First-principles data

Formula; Space group; Case; Functional; Remark; Result; experiment
NiCu4Al5; C2/m; -; DFT (PBE); -; formation energy -0.30 eV per atom; -
rock-salt vanadium monocarbide; Fm-3m; -; optB86b-vdW; without LO-TO splitting; maximum zone-center phonon frequency (no LO-TO splitting) 556 cm^-1; -
vanadium(II) selenide (VSe); Cmcm; (001) biaxial strain, ε = +3%; DFT (PBEsol); -; volume per atom 17.1 Å³ per atom; unstrained VSe (P63/mmc): volume 16.59 Å³/atom (diffraction)
Hf3SnS8; P-3m1; (0001) biaxial strain, ε = +1%; PBE+D3(BJ); -; calculated minimum vertical band gap 1.691 eV; -
CsPbCl2Br; P4/mmm; under uniaxial strain of -1% in the [100] direction; revPBE; -; orientationally averaged effective hole mass (harmonic average) 0.179 mₑ; -
CaInGe; P-62m; -; r2SCAN meta-GGA; -; formation energy -0.51 eV per atom; -
ThGa2; P6/mmm; (0001) biaxial strain, ε = +1.5%; DFT (PBEsol); -; volume per atom 21.9 Å³ per atom; unstrained ThGa2 (P6/mmm): volume 22.17 Å³/atom (diffraction)
Cd3SSe2; R3; (0001) biaxial strain, ε = +1%; DFT (PBEsol); -; "orientationally averaged effective hole mass (harmonic average) 0.194 mₑ; strain-induced change in total energy 1.188 meV atom⁻¹; average in-plane normal stress (+ tensile, − compressive) 0.842 GPa"; -
YInGa2O6; P-3m1; -; LDA (VWN); -; effective mass of electrons 0.29 mₑ; -
Bi3SbTe6; -; sheet, +2% uniaxial strain along a shortest lattice vector; r2SCAN meta-GGA; -; calculated bandgap energy 1.00 eV; -
CoPdSi2; P2_1; under uniaxial strain of -1.2% in the [100] direction; r2SCAN meta-GGA; -; volume per atom 12.2 Å³ per atom; -
RhBi2; P2_1/c; (001) biaxial strain, ε = -3%; LAK; -; average DOS within approximately ±0.4 eV of the Fermi level 0.290 states/eV per atom; -
rock-salt hafnium mononitride; -; pressurized to 6 GPa; DFT (PBEsol); -; "average DOS within approximately ±0.2 eV of the Fermi level 0.293 states/eV per atom; Fermi velocity averaged over the Fermi surface 11.24 10⁵ m/s; direction-averaged ωp 9.488 eV; direction-averaged ρλ 6.404 10⁻¹⁶ Ω m²"; HfN (Fm-3m): plasma energy 7.3 eV (film, 295 K, Drude-Lorentz fit to published optical spectra)
HgBe4Te5; I-4m2; -; SevenNet-l3i5 (machine-learned potential); -; bulk modulus 44 GPa; -
Zn2SSe; P3m1; (0001) biaxial strain, ε = +1.2%; HSE06@PBE; -; calculated minimum vertical band gap 2.549 eV; -
Pb6HgZnS8; P2/m; -; optB88-vdW; -; effective mass of electrons 0.22 mₑ; -
antimony(III) sulfide (Sb2S3); -; 2D sheet, strained -1% along both in-plane axes; PET-OMat-S (machine-learned potential); -; lowest zone-centre optic mode frequency (negative when imaginary) 47.43 cm^-1; -
WN; Fm-3m; -; DFT (PBEsol); -; "average DOS within approximately ±0.2 eV of the Fermi level 0.627 states/eV per atom; ΔE relative to the WC-type structure 397.2 meV atom⁻¹"; -
Pb2HfSnO6; Amm2; -; DFT (PBEsol); -; E − E(Pmm2 ordering) -7.898 meV atom⁻¹; -
half-Heusler TiPtSn; -; (001) biaxial strain, ε = +3%; DFT (PBEsol); doubtful; "average electronic part of the relative permittivity 20.96; isotropically averaged refractive index n(λ → ∞) 4.578"; -
GaB5P6; Cm; (001) biaxial strain, ε = -0.75%; DFT (PBEsol); doubtful: the gap is so narrow that the bands may be crossed or inverted; calculated minimum vertical band gap 0.338 eV; -
HfZrSeS3O2; -; 2D sheet, strained -2% along both in-plane axes; GLLB-SC; -; calculated minimum vertical band gap 2.089 eV; -
rock-salt lanthanum monophosphide; Fm-3m; -; vdW-DF-cx; doubtful: it includes the strain energy of another functional's geometry; formation energy -1.61 eV per atom; formation enthalpy -72.2 kcal/mol (NaCl type)
PtCu5; Cmmm; under uniaxial strain of -1% in the [001] direction; r2SCAN meta-GGA; -; "average DOS within approximately ±0.2 eV of the Fermi level 0.290 states/eV per atom; strain-induced change in total energy 0.611 meV atom⁻¹; stress along the uniaxial loading direction (positive for tension) -0.946 GPa"; -